First-principles data

Formula & Space group & System & observed & Functional & Theoretical band gap [eV] \\
\hline
(001) BiCoZr3 surface & P2_1/m & 13.9 Å thick film & - & r²SCAN+rVV10 & 0.0 \\
tetragonal NbGdO4 & - & - & NbGdO4 (monoclinic fergusonite, C2/c): band gap = 4.93 eV (powder, UV-vis diffuse reflectance) & HSE06 & 5.5 \\